Computed values

Crystal & Symmetry & System & Theory & Remark & Result & measured \\
\hline
K₂PdC₂ & P3̄m1 & - & MACE-MPA-0 (machine-learned potential) & - & cell volume per atom 24.3 Å3/atom & - \\
cobalt aluminide & R3̄m & - & PBE & - & product of resistivity and electron mean free path in the ab plane 8.473 10⁻¹⁶ Ω m²; ρλ along the c-axis 14.70 10⁻¹⁶ Ω m² & - \\
cubic PTO & - & - & PBEsol & - & minimum optical phonon frequency ω_min at the Γ point (imaginary modes negative) -151.7 1/cm & - \\
TiSn2S6 & P-3m1 & +1.2% biaxial strain in the (0001) plane & PBE+D3(BJ) & doubtful & harmonic mean of the directional hole effective masses 0.877 m₀ & - \\
Rb₃Mn₂F₉ & P6₃/mmc & - & PBE+U & - & formation enthalpy -2.88 eV/atom & - \\
CePbGa2O6 & R32 & -1.5% uniaxial strain along [0001] & PBE & - & strain energy 1.889 meV/atom; uniaxial stress (tension positive) -3.058 GPa & - \\
LiCaSb & P4/nmm & +2% biaxial strain in the (001) plane & WC & without LO-TO splitting & highest Γ-point phonon frequency 391 1/cm & - \\
Ca2WTeO8 & I-4 & -2% biaxial strain in the (100) plane & PBEsol & - & electron band mass 1.06 m₀ & - \\
Pb₂HfTiO₆ & Pmm2 & -0.8% biaxial strain in the (001) plane & PBE & - & calculated smallest direct gap 2.396 eV & - \\
hexagonal gallium phosphide & - & +1% biaxial strain in the (10-10) plane & CHGNet 0.3.0 (machine-learned potential) & - & cell volume per atom 20.9 Å3/atom & unstrained GaP (F-43m): volume 20.24 Å³/atom (diffraction) \\
Pb₂SnS₂Te & Immm & -4.5% biaxial strain in the (001) plane & PBE & - & strain energy 36.02 meV/atom; average in-plane normal stress (+ tensile, − compressive) -4.535 GPa & - \\
MgZn₄O₅ & R3m & +0.5% biaxial strain in the (0001) plane & r2SCAN & - & calculated smallest direct gap 1.445 eV & Zn0.8Mg0.2O (alloy, Fm-3m): smallest direct gap 4.73 eV (film, abstract says band gap) \\
AgInBi2 & P-6m2 & on the lattice of AgInSn2 & r2SCAN & - & mean NN distance 2.886 Å; ⟨d⟩ from the Bi site to its 6 NNs 3.000 Å & - \\
Ga3SbN4 & P-43m & - & GFN1-xTB (tight binding) & - & cell volume per atom 13.6 Å3/atom & - \\
MgCdBr₄ & - & freestanding sheet & PBE+D3 & - & minimum optical phonon frequency ω_min at the Γ point (imaginary modes negative) 62.21 1/cm & - \\
GST124 & - & freestanding sheet & PBEsol & - & electron band mass 0.11 m₀ & - \\
Cs₄CrPtF₁₂ & R3̄m & - & PW91 & - & magnetic moment per atom 0.11 μB/atom & - \\
LiCuZrS₃ & Cmcm & - & PBE & - & calculated smallest direct gap 0.514 eV & - \\
InSbSe₃ & - & freestanding sheet, on the lattice of BiSbSe3 & HSE06 & - & calculated band gap 1.14 eV & - \\
ErFe5Sn & Pnma & - & PBE & - & cell volume per atom 14.9 Å3/atom & - \\
Mg₈S₅Se₃ & P3m1 & - & WC & - & cell volume per atom 24.4 Å3/atom & - \\
Si & - & sheet & HSE06 & - & electron work function 4.67 eV & - \\
Ga₃N₂As & I4̄m2 & -4.5% biaxial strain in the (100) plane, other dimensions held & PBE & - & mean NN distance 2.027 Å; distance from gallium to the closest atom in its first coordination shell 1.950 Å; longest Ga bond length in the first coordination shell 2.001 Å & - \\
Cs₂CuAlBr₆ & P4/mmm & - & PBE & - & cell volume per atom 32.0 Å3/atom & - \\